First-principles data

compound	symmetry	system	theory	remark	result	experiment
CO2	P4_2/mnm, no. 136	-	DFT (r2SCAN)	doubtful	cell length a 5.084 angstrom	-
ordered W0.75Mo0.25C	Amm2, no. 38	-	DFT-PBE	-	cell length a 2.922 angstrom; cell length b 5.685 angstrom; lattice parameter c 10.11 angstrom; ρ 13.75 g/cm3; average nearest-neighbor distance 2.202 angstrom; shortest W–X distance (X in the first shell) 2.199 angstrom	-
Cu3In2AlO6	C2/m	-	DFT-PBEsol	-	cell length a 14.88 angstrom; cell length b 3.127 angstrom; lattice parameter c 6.751 angstrom; ρ 6.073 g/cm3; average nearest-neighbor distance 1.904 angstrom; β angle of the conventional unit cell 109.0 degrees	-
NiAl3	R-3m	-	DFT (r2SCAN)	-	cell length a 2.814 angstrom; lattice parameter c 24.63 angstrom; ρ 4.120 g/cm3; average nearest-neighbor distance 2.533 angstrom	NiAl3 (Pnma): density 4 g/cm³
HfNbCN	R3m, no. 160	-1.5% [1-100] uniaxial strain	DFT (r2SCAN)	-	cell length a 3.149 angstrom; lattice parameter c 15.77 angstrom; ρ 10.84 g/cm3; average nearest-neighbor distance 2.225 angstrom; shortest N–X distance (X in the first shell) 2.253 angstrom; d_max from N to its first coordination shell 2.290 angstrom	-
Cu2CoSnS4	Fmm2, no. 42	+3% [010] uniaxial strain	DFT-PBEsol	-	cell length a 7.537 angstrom; cell length b 7.796 angstrom; lattice parameter c 10.27 angstrom; ρ 4.766 g/cm3; average nearest-neighbor distance 2.260 angstrom; shortest Co–X distance (X in the first shell) 2.213 angstrom	unstrained Cu2CoSnS4 (tetragonal, I-42m): density 4.56 g/cm³ (calculated from lattice parameters, X-ray)
NdV2Fe10	Immm, no. 71	-	DFT-PBE	-	cell length a 4.673 angstrom; cell length b 8.519 angstrom; lattice parameter c 8.590 angstrom	-
W7Nb	P-4m2, no. 115	-	DFT-PBEsol	-	cell length a 5.058 angstrom; lattice parameter c 5.038 angstrom; ρ 17.78 g/cm3; average nearest-neighbor distance 2.595 angstrom; shortest W–X distance (X in the first shell) 2.519 angstrom; d_max from W to its first coordination shell 3.106 angstrom	-
Ge3Ga2Te6	R3m, no. 160	-1% equibiaxial strain in (0001)	rev-vdW-DF2	-	cell length a 4.067 angstrom; lattice parameter c 62.43 angstrom; ρ 6.254 g/cm3; average nearest-neighbor distance 2.807 angstrom; shortest Te–X distance (X in the first shell) 2.786 angstrom; d_max from Te to its first coordination shell 2.956 angstrom	-
Te3O4	Pmmm, no. 47	-	PBE+D3(BJ)	-	cell length a 5.491 angstrom; cell length b 6.425 angstrom; lattice parameter c 8.555 angstrom; ρ 4.917 g/cm3; average nearest-neighbor distance 2.086 angstrom; shortest Te–X distance (X in the first shell) 1.996 angstrom	-
NaLiClBr	R3m	-1.5% uniaxial strain along [0001]	DFT-PBE	-	cell length a 3.966 angstrom; lattice parameter c 19.27 angstrom; ρ 2.758 g/cm3; average nearest-neighbor distance 2.738 angstrom; shortest Na–X distance (X in the first shell) 2.808 angstrom; d_max from Na to its first coordination shell 2.946 angstrom	-
Fe5CdO8	I-4m2, no. 119	-	PBE+U	-	cell length a 6.123 angstrom; lattice parameter c 8.833 angstrom	-
NbWMo2	Pm	+2% biaxial strain in the (001) plane	DFT-PBEsol	-	cell length a 5.586 angstrom; cell length b 4.570 angstrom; lattice parameter c 5.405 angstrom; ρ 11.98 g/cm3; average nearest-neighbor distance 2.693 angstrom; shortest Mo–X distance (X in the first shell) 2.692 angstrom	-
AlGaO3	R3c	+1% biaxial strain in the (11-20) plane	DFT-PBEsol	-	cell length a 4.919 angstrom; lattice parameter c 13.33 angstrom; ρ 5.204 g/cm3; average nearest-neighbor distance 1.889 angstrom; shortest Ga–X distance (X in the first shell) 1.915 angstrom; d_max from Ga to its first coordination shell 2.115 angstrom	-
Ba4HfZrTi2O12	Amm2	-	DFT-PBE	-	cell length a 8.166 angstrom; cell length b 8.265 angstrom; lattice parameter c 8.416 angstrom; ρ 6.472 g/cm3; average nearest-neighbor distance 2.149 angstrom	-
Na4VF7	P1, no. 1	-	PBE+U	-	cell length a 6.663 angstrom; cell length b 6.669 angstrom; lattice parameter c 6.670 angstrom	-
TiVO4	Cmmm, no. 65	+3% [001] uniaxial strain	DFT-PBE	-	cell length a 6.448 angstrom; cell length b 6.503 angstrom; lattice parameter c 2.993 angstrom; ρ 4.308 g/cm3; average nearest-neighbor distance 1.951 angstrom; shortest Ti–X distance (X in the first shell) 1.968 angstrom	-
Rb2WCl6	Fm-3m	at 0.5 GPa	DFT-PBE	-	cell length a 10.06 angstrom; ρ 3.696 g/cm3; average nearest-neighbor distance 2.645 angstrom; shortest Cl–X distance (X in the first shell) 2.384 angstrom; d_max from Cl to its first coordination shell 2.384 angstrom; relative volume change -3.917 %	Rb2WCl6 (Fm-3m) at ambient pressure: a = 10.02 Å (synchrotron powder X-ray diffraction)
Cd7ZnS4Te4	R3m	+1% uniaxial strain along [0001]	DFT-PBEsol	-	cell length a 4.293 angstrom; lattice parameter c 86.11 angstrom; ρ 5.404 g/cm3; average nearest-neighbor distance 2.594 angstrom; shortest Zn–X distance (X in the first shell) 2.319 angstrom; d_max from Zn to its first coordination shell 2.542 angstrom	-
SnGeSi2O8	Imm2	-	DFT-PBEsol	-	cell length a 6.163 angstrom; cell length b 6.315 angstrom; lattice parameter c 5.758 angstrom; ρ 5.565 g/cm3; average nearest-neighbor distance 1.807 angstrom; shortest O–X distance (X in the first shell) 1.755 angstrom	-
Ti3Al	P6_3/mmc, no. 194	-	DFT (r2SCAN)	-	cell length a 5.747 angstrom; lattice parameter c 4.630 angstrom; ρ 4.277 g/cm3; average nearest-neighbor distance 2.809 angstrom; shortest Ti–X distance (X in the first shell) 2.804 angstrom; d_max from Ti to its first coordination shell 2.943 angstrom	a = 5.768, c = 4.642 Å (300 K, diffraction), density 4.1 g/cm³ (D0_19)
MgZnO2	R-3m	-1.5% biaxial strain in the (0001) plane	DFT-PBEsol	-	cell length a 2.962 angstrom; lattice parameter c 14.76 angstrom; ρ 5.407 g/cm3; average nearest-neighbor distance 2.095 angstrom; shortest Zn–X distance (X in the first shell) 2.129 angstrom; d_max from Zn to its first coordination shell 2.129 angstrom	-
LaLuAl2O6	I-42m	+0.75% biaxial strain in the (001) plane	DFT-PBE	-	cell length a 5.333 angstrom; lattice parameter c 7.521 angstrom; ρ 7.202 g/cm3; average nearest-neighbor distance 2.003 angstrom; shortest Al–X distance (X in the first shell) 1.880 angstrom; d_max from Al to its first coordination shell 1.937 angstrom	-
TiNb	Pmmn, no. 59	-	DFT-PBE	-	cell length a 2.747 angstrom; cell length b 4.749 angstrom; lattice parameter c 5.485 angstrom; ρ 6.534 g/cm3; average nearest-neighbor distance 2.747 angstrom; shortest interatomic distance involving Nb 2.747 angstrom	-